DFT results

Si2WZr in P-6m2 / GGA-PBE / volume: 17.5 Å³/atom
2H-SZn / revPBE+D3 / volume: 19.7 Å³/atom; vs measured: volume 19.81 Å³/atom (diffraction)